Simulation summary

We ran r2SCAN+rVV10 on cotunnite-type SnCl2 and found that its calculated E_gap is 3.37 eV. Measurements on it find a band gap of 3.9 eV (300 K, diffuse reflectance).
We ran r2SCAN and r2SCAN+rVV10 on Ba5P2O2 (Ima2) and found that its low-frequency dielectric constant is 20.1.
When Ag2GaAlTe4 (I-4) (at 300 K) is calculated with r2SCAN+rVV10, the lattice thermal conductivity κL is 1.6 W/(m K), the kL (no isotope scattering) is 1.6 W/(m K), the polycrystalline lattice thermal conductivity (100 nm grain size) is 0.96 W/(m K), the lattice heat diffusivity is 1.2 mm²/s, the volumetric heat capacity at constant volume is 1.31 MJ/(m³ K) and the heat-capacity-weighted relative anharmonic linewidth (% of phonon frequency) is 2.9.
When Ba5P2OS (Cmc21) is calculated with r2SCAN+rVV10, the calculated energy gap of the non-polar reference is 1.05 eV.
When K4BaSi3O9 (Ama2) is calculated with r2SCAN, the wavenumber of the highest-lying longitudinal polar phonon is 1082 1/cm.
When Hf5BN4 (I4/m) is calculated with r2SCAN (remark: without LO-TO splitting), the top zone-centre optical mode is 683 1/cm.
When PrTeCl (P4/nmm) is calculated with HSE06, the intrinsic charge-carrier density (ni, 600 K) is 2.2e+15 per cm³ and the intrinsic charge-carrier density (ni, 900 K) is 1.1e+17 per cm³.
We ran HSE06+SOC on electrons in SrYCuSe3 (Cmcm) and found that its thermoelectric power (TEP) at 600 K with doping of 1e+18 per cubic centimetre is -522 μV K⁻¹, its thermoelectric power (TEP) at 600 K with doping of 1e+19 per cubic centimetre is -325 μV K⁻¹ and its thermoelectric power (TEP) at 600 K with doping of 1e+20 per cubic centimetre is -145 μV K⁻¹.
When InAl2N3 (Cmc21) is calculated with r2SCAN, the strongest infrared line wavenumber is 659 1/cm, the intensity of the strongest infrared line is 970 km/mol, the combined IR intensity of all vibrational modes is 6148 km/mol and the wavenumber of the highest-lying longitudinal polar phonon is 845 1/cm.
When ZnGaAlSe4 (I-4) is calculated with r2SCAN, the Zn RMS displacement per axis at 0 K is 0.049 Å, the Ga RMS displacement per axis at 0 K is 0.044 Å, the Al RMS displacement per axis at 0 K is 0.052 Å and the Se RMS displacement per axis at 0 K is 0.043 Å.
When AgCuF6 (P312) (at 300 K) is calculated with r2SCAN, the third-order force as a percentage of the second-order force for classical thermal displacements is 21, the percentage contribution of four-phonon processes to the scattering of heat-carrying phonons is 8 and the off-diagonal contribution to lattice thermal conductivity in percent is 2.
We ran r2SCAN+SOC on electrons in RbAg3S2 (C2/m) (remark: The undoped crystal's own electrons and holes change the coefficient by 10 μV/K or more up to 10¹⁸ per cm³ at 600 K and up to 10¹⁹ at 900 K, and the second set's often at heavier doping and lower temperature too. Those values hang on the gap, and on giving electrons and holes the same relaxation time. r2SCAN usually makes a gap too narrow. HSE06 gives these bands a gap of 1.15 eV) and found that its thermoelectric power (TEP) at room temperature with doping of 1e+18 per cubic centimetre is -315 μV K⁻¹, its thermoelectric power (TEP) at room temperature with doping of 1e+19 per cubic centimetre is -139 μV K⁻¹ and its thermoelectric power (TEP) at room temperature with doping of 1e+20 per cubic centimetre is -42 μV K⁻¹.
We ran r2SCAN+rVV10 on Bi2Se3 (P21/m) and found that its average Bi vibrational frequency ωav is 72 1/cm and its average Se vibrational frequency ωav is 118 1/cm.
When MgFe3Cr8O16 (P-4m2) (at 300 K) is calculated with r2SCAN+U, the Λ_median of heat-carrying phonons is 160 nm, the median heat-carrier speed is 3.9 km/s and the median relaxation time of heat-carrying phonons is 40 ps.
When Bi3InTe6 (R3m) is calculated with r2SCAN+rVV10 and r2SCAN, the C11 is 58.5 GPa, the C12 is 32.2 GPa, the C13 is 18.7 GPa, the C33 is 32.4 GPa, the C44 is 7.0 GPa and the C14 is -2.8 GPa.
We ran r2SCAN+rVV10 and r2SCAN on K3BiS3 (P213) and found that its maximum longitudinal piezoelectric stress coefficient is 0.05 C m⁻², its longitudinal piezoelectric d constant maximised over direction is 2.3 pC/N, its maximum shear piezoelectric coefficient d is 4.0 pC/N, its hydrostatic charge coefficient dh (absolute value) is 0.0 pC/N, its largest longitudinal piezoelectric voltage constant is 33.4 mV m/N and its square of the maximum thickness-mode electromechanical coupling factor is 0.1 %.
When KTb2CuS4 (Cmcm) (at 300 K) is calculated with r2SCAN, the median speed of heat-carrying phonons along the lowest-κ direction is 1.7 km/s and the median relaxation time τ of the heat carriers in the most thermally resistive direction is 24 ps.
We ran r2SCAN+U on CrZrSbO6 (P42nm) and found that its root mean square atomic displacement (Cr, ∥ c, 298 K) is 0.051 Å, its r.m.s. amplitude of thermal vibration of Cr transverse to the c-axis at T = 298 K is 0.057 Å, its root mean square atomic displacement (Zr, ∥ c, 298 K) is 0.053 Å, its r.m.s. amplitude of thermal vibration of Zr transverse to the c-axis at T = 298 K is 0.066 Å, its root mean square atomic displacement (Sb, ∥ c, 298 K) is 0.047 Å and its r.m.s. amplitude of thermal vibration of Sb transverse to the c-axis at T = 298 K is 0.054 Å.
When holes in HgZnS2 (Pmn21) is calculated with r2SCAN+SOC (remark: The undoped crystal's own electrons and holes change the coefficient by 10 μV/K or more up to 10¹⁸ per cm³ at 900 K, and the second set's often at heavier doping and lower temperature too. Those values hang on the gap, and on giving electrons and holes the same relaxation time. r2SCAN usually makes a gap too narrow. HSE06 gives these bands a gap of 1.48 eV), the maximum power factor divided by relaxation time at room temperature is 8.4 ×10¹⁰ W/(m K² s), the maximum power factor divided by relaxation time at 600 K is 22 ×10¹⁰ W/(m K² s) and the maximum power factor divided by relaxation time at 900 K is 42 ×10¹⁰ W/(m K² s).
We ran r2SCAN on La2(CN2)NCl (Cmmm) and found that its average on-site force constant of La is 182 N/m, its average on-site force constant of C is 865 N/m, its average on-site force constant of N is 377 N/m and its average on-site force constant of Cl is 38 N/m.
We ran r2SCAN on Ca2HfO4 (Pbam) and found that its axial strain εa (%) at a volume strain of 1% is 0.29, its relative change in lattice constant b (%) for a volume expansion of 1% is 0.47 and its Δc/c0 in percent at a ΔV/V0 of 1% is 0.25.
When BaTeF6 (Fdd2) is calculated with r2SCAN, the shortest Te–F bond length is 1.90 Å and the shortest Ba–F bond length is 2.59 Å.
When NdGaO3 (Pnma) is calculated with r2SCAN, the Nd RMS displacement per axis at 0 K is 0.032 Å, the Ga RMS displacement per axis at 0 K is 0.034 Å and the O RMS displacement per axis at 0 K is 0.054 Å.
We ran r2SCAN on monoclinic double perovskite La2MgHfO6 (at 600 K) and found that its κph ∥ a is 2.3 W/(m K), its b-axis lattice thermal conductivity is 2.0 W/(m K) and its lattice thermal conductivity along [001] is 2.3 W/(m K).